We ran GGA-PBE on rock-salt ZrN [Fm-3m] (+1% uniaxial strain along [111]) and found that its V/N is 12.3 Å³/atom. In experiments on unstrained ZrN (Fm-3m), the volume is 11.99 Å³/atom (diffraction).

We ran PET-MAD-S 1.6 (machine-learned potential) on bcc nickel (under an applied pressure of 2.5 GPa) and found that its V/N is 10.3 Å³/atom. Experimentally, Ni (Fm-3m) at ambient pressure has a volume of 10.94 Å³/atom (293 K, diffraction).

When GaInN2 [R3m] is calculated with SevenNet-0 (machine-learned potential), the V/N is 13.9 Å³/atom.

When B2 TiNi [Pm-3m] is calculated with SevenNet-l3i5 (machine-learned potential), the V/N is 13.5 Å³/atom. Experiment gives TiNi (P21/m) a volume of 13.69 Å³/atom (diffraction).

When AgAuMg6 [P4/mmm] (P4/mmm ordered phase, 33% dissimilar pairs) is calculated with MACE-MPA-0 (machine-learned potential), the V/N is 19.7 Å³/atom.

We ran PBE+D3(BJ) on Ga5AlN6 [P-6m2] and found that its V/N is 13.1 Å³/atom.

We ran LDA on In3P2Sb [P3m1] ((0001)-plane biaxial strain: +2%) and found that its V/N is 28.6 Å³/atom.

When Al2Ga2InP5 [R3m] ((11-20)-plane biaxial strain: -1.5%) is calculated with GFN1-xTB (tight binding), the V/N is 22.2 Å³/atom.

We ran SevenNet-l3i5 (machine-learned potential) on ZrSi3O8 [Fmm2] and found that its V/N is 21.0 Å³/atom.

When zinc-blende ZnS [F-43m] is calculated with GGA-PBE, the V/N is 20.2 Å³/atom. When it is measured, the volume is 20.51 Å³/atom (diffraction).

When Cu2O (copper(I) oxide) [Pn-3m] is calculated with SevenNet-l3i5 (machine-learned potential), the V/N is 13.1 Å³/atom. As measured, it has a volume of 12.96 Å³/atom (diffraction).

We ran GGA-PBEsol on In3AlP3As [P3m1] (+1.5% uniaxial strain along [0001]) and found that its V/N is 24.9 Å³/atom.

We ran GGA-PBE on Al2MgCGe [P3m1] (ε_[0001] = -2.4%, uniaxial) and found that its V/N is 15.5 Å³/atom.

When GeSi3O8 [C2/m] is calculated with SevenNet-l3i5 (machine-learned potential), the V/N is 8.4 Å³/atom.

When Ga2InP2As [P3m1] is calculated with rev-vdW-DF2, the V/N is 23.6 Å³/atom.

When cubic tantalum carbide is calculated with CHGNet 0.3.0 (machine-learned potential), the V/N is 11.3 Å³/atom. Measurements on it find a volume of 11.04 Å³/atom (diffraction).

We ran GGA-PBEsol on NaCaO2 [P4/mmm] and found that its V/N is 13.3 Å³/atom.

When CuInSe2 (copper indium diselenide) [P3m1] ((0001)-plane biaxial strain: +2%) is calculated with GGA-PBEsol, the V/N is 24.7 Å³/atom. When unstrained CuInSe2 (I-42d) is measured, the volume is 24.29 Å³/atom (diffraction).

When Ti3NbSi4 [Pmmm] ((001)-plane biaxial strain: +2.4%) is calculated with PET-OMat-S (machine-learned potential), the V/N is 15.4 Å³/atom.

When Sn2Cu3Ni3 [Pm] is calculated with PET-OMAD-S (machine-learned potential), the V/N is 13.0 Å³/atom.

We ran GGA-PBEsol on wolframite-type scandium tantalate ((001)-plane biaxial strain: -3%) and found that its V/N is 11.1 Å³/atom.

We ran GGA-PBEsol on InAl2BSb4 [P3m1] and found that its V/N is 27.6 Å³/atom.

We ran SevenNet-l3i5 (machine-learned potential) on Nb2As3 [C2/m] and found that its V/N is 19.2 Å³/atom.

We ran PET-OMat-S+D3(BJ) (machine-learned potential) on rock-salt potassium bromide (under an applied pressure of 4 GPa) and found that its V/N is 30.0 Å³/atom. In experiments on KBr (Fm-3m) at ambient pressure, the volume is 35.69 Å³/atom (diffraction).

When AlCo4CuSe8 [F-43m] (ε_[111] = -1.5%, uniaxial) is calculated with MACE-MPA-0 (machine-learned potential), the V/N is 18.4 Å³/atom.

We ran GGA-PBE on AlGa2PAs2 [P3m1] (ε_[0001] = +2.4%, uniaxial) and found that its V/N is 23.0 Å³/atom.

We ran MACE-MPA-0 (machine-learned potential) on Fe2BiScO6 [R3] and found that its V/N is 12.3 Å³/atom.

When cubic scandium nitride is calculated with PBE+SOC, the V/N is 11.5 Å³/atom. Measurements on ScN (Fm-3m) find a volume of 10.94 Å³/atom (diffraction).

When Re2Si [P6_3/mmc] is calculated with MACE-MPA-0 (machine-learned potential), the V/N is 13.9 Å³/atom.

We ran vdW-DF-cx on Ga3InTe2Se2 [P3m1] ((0001)-plane biaxial strain: -1.6%) and found that its V/N is 28.3 Å³/atom.

When AlIn6Sb7 [R3] ((0001)-plane biaxial strain: -2.4%) is calculated with PET-OMat-S (machine-learned potential), the V/N is 34.3 Å³/atom.

We ran r2SCAN+rVV10 on wurtzite zinc oxide and found that its V/N is 11.7 Å³/atom. Measurements on ZnO (P63mc) find a volume of 11.90 Å³/atom (293 K, diffraction).